Calculated properties

Formula  Space group  Case  Theory  Remark  Result  expt.
GdCo₄B₄  P4₂/nmc  ε = +2.4% along [110], all other strain components zero  GGA-PBE  -  computed electronic band gap 0.00 eV  -
Sc  Fm-3m  -  r²SCAN  -  c44 30.31 GPa; polycrystalline Poisson's ratio ν (Hill average) 0.343; speed of sound (longitudinal, polycrystalline) 5.048 km s⁻¹; polycrystalline shear wave velocity 2.468 km s⁻¹; ΘD (elastic) 281.5 K  Sc (P63/mmc): Poisson's ratio = 0.27 (polycrystal, 298 K), longitudinal speed of sound = 5.57 km/s (polycrystal, transducer transit time), transverse speed of sound = 3.07 km/s (polycrystal, transducer transit time); Sc (hcp, P63/mmc): Debye temperature = 360 K
β-copper(I) chloride  -  ε_[11̄00] = +2%, uniaxial  GGA-PBE  -  strain averaged over the two transverse directions -0.765 %  -
hcp magnesium  -  (101̄0)-plane biaxial strain: +3%, cell clamped out of plane  GGA-PBEsol  -  average DOS within approximately ±0.2 eV of the Fermi level 0.431 states/eV per atom; energy difference ΔE with respect to the unstrained lattice 9.435 meV per atom; average in-plane stress (tensile positive) 2.248 GPa  -
Ag₈Cu₇Al  P3m1  -  GGA-PBE  -  computed electronic band gap 0.00 eV  -
orthorhombic lanthanum chromite  -  AFM stacking of FM (010) layers  HSE  -  computed smallest valence-to-conduction band gap at the same k-point 3.785 eV; highest spin magnetic moment among all atomic sites 2.429 Bohr magnetons  LaCrO3 (orthorhombic, Pnma): optical gap = 3.4 eV (optical measurement); LaCrO3 (perovskite, Pnma): ordered moment = 2.8 μB (for Cr)
rhombohedral lanthanum gallate  -  -  GGA-PBE  -  computed electronic band gap 3.78 eV  LaGaO3 (Pnma): band gap = 4.4 eV
Ga₂ScN₃  P6₃mc  ε_[112̄0] = +1.6%, uniaxial  GGA-PBE  -  energy difference ΔE with respect to the unstrained lattice 2.089 meV per atom; stress along the uniaxial loading direction (positive for tension) 3.243 GPa  -
Ba₃Ti₂PbO₉  Amm2  -  GGA-PBE  -  E_f -2.63 eV atom⁻¹  -
nickel oxide  Fm3̄m  (001)-plane biaxial strain: +1.5%, cell clamped out of plane  rev-vdW-DF2  not the ground state  net magnetic moment μ 0.73 μ_B/atom  -
Au₃CuSn₄  C2/m  under biaxial strain of -1% in the (001) plane  GGA-PBEsol  -  cell volume per atom 21.3 Å³/atom  -
TaRuCuCo  Pmmm  at 7.5 GPa  GGA-PBE  -  cell volume per atom 13.0 Å³/atom  -
WSSe  P6̄m2  under biaxial strain of -0.8% in the (0001) plane  GFN1-xTB (tight binding)  -  cell volume per atom 17.7 Å³/atom  -
PbMgSeTe  R3m  -  DFT-LDA  -  hole effective mass (harmonic mean over directions) 0.362 m_e; Hill shear modulus 9.73 GPa; polycrystalline Young's modulus (Hill) 26.95 GPa; c11 50.34 GPa; c12 31.87 GPa  -
Mo₃Fe₃Sn₂  Amm2  ε_[001] = +1.2%, uniaxial  GGA-PBEsol  -  average DOS within approximately ±0.2 eV of the Fermi level 0.649 states/eV per atom; spin polarization ratio near the Fermi energy 0.58 %; highest spin magnetic moment among all atomic sites 2.248 Bohr magnetons; energy difference ΔE with respect to the unstrained lattice 1.080 meV per atom; stress along the uniaxial loading direction (positive for tension) 1.943 GPa  -
L11 NiCu  R-3m  -1.6% uniaxial strain along [1-100]  PET-MAD-S 1.6 (machine-learned potential)  -  energy difference ΔE with respect to the unstrained lattice 1.945 meV per atom; stress along the uniaxial loading direction (positive for tension) -3.589 GPa  -
Ni₆SbTe₂  I4mm  -  r²SCAN  -  average DOS within approximately ±0.2 eV of the Fermi level 0.656 states/eV per atom  -
ZnHF  F4̄3m  -  HSE  -  computed electronic band gap 3.50 eV  -
PbSnS₂  R3m  constrained to the PbHgS₂ lattice  DFT-LDA  -  average DOS within approximately ±0.2 eV of the Fermi level 0.256 states/eV per atom; average vF 3.215 10⁵ m/s  -
TaNb₅N₆  Cm  -  r²SCAN  -  E_f -1.34 eV atom⁻¹  -
TaWMo₂Se₈  Pmm2  (010)-plane biaxial strain: +2.4%, cell clamped out of plane  PBE+D3(BJ)  -  energy difference ΔE with respect to the unstrained lattice 15.06 meV per atom; average in-plane stress (tensile positive) 4.851 GPa  -
vacancy-ordered double perovskite rubidium hexachlorotellurate  -  under biaxial strain of -2.4% in the (001) plane  GGA-PBE  -  mass per unit volume 2.977 g/cm³; average nearest-neighbor distance 2.801 Å; distance from tellurium to the closest atom in its first coordination shell 2.556 Å; largest Te–ligand distance in the first coordination shell 2.572 Å; out-of-plane strain normal to (001) 2.160 %  unstrained Rb2TeCl6 (K2PtCl6 type, Fm-3m): density = 3.15 g/cm³ (298 K, pycnometry)
PtNi₂Fe₃  P3m1  -  EAM (force field)  -  Hill shear modulus 64.47 GPa; polycrystalline Young's modulus (Hill) 174.0 GPa; c11 323.1 GPa; c12 144.3 GPa; c13 111.3 GPa; c33 349.6 GPa  -
ferric arsenate  Cmcm  -  GGA-PBEsol  -  average DOS within approximately ±0.4 eV of the Fermi level 0.323 states/eV per atom; spin polarization ratio near the Fermi energy -4.55 %; highest spin magnetic moment among all atomic sites 3.811 Bohr magnetons  FeAsO4 (P21/c): ordered moment = 4.01 μB (for Fe, 4.2 K, time-of-flight neutron powder diffraction)